{"compound": "PbBi2O6", "space_group": "P-31m, no. 162", "method": "MACE-MPA-0 (machine-learned potential)", "min. optical phonon freq. at Γ (imag. as negative) [cm^-1]": 56.68}
{"compound": "Ag8In3Sn", "space_group": "R3m", "system": "+1% uniaxial strain along [0001]", "method": "hybrid DFT (HSE06)", "theoretical energy band gap [eV]": 0.0}
{"compound": "Ti3Co3GeSi2", "space_group": "P-6, no. 174", "system": "+3% strain along [0001], no Poisson relaxation", "method": "SevenNet-0 (machine-learned potential)", "E(ε) − E(0) [meV per atom]": 8.420, "uniaxial stress (+ tensile, − compressive) [GPa]": 6.744}
{"compound": "La4Ti3O12", "space_group": "R-3, no. 148", "system": "(0001)-plane biaxial strain: +1.6%, cell clamped out of plane", "method": "DFT (r2SCAN)", "theoretical energy band gap [eV]": 3.3, "experiment": "La4Ti3O12 (R-3): optical gap = 3.9 eV (at an unstated temperature, from a diffuse-reflectance Tauc plot, on a powder)"}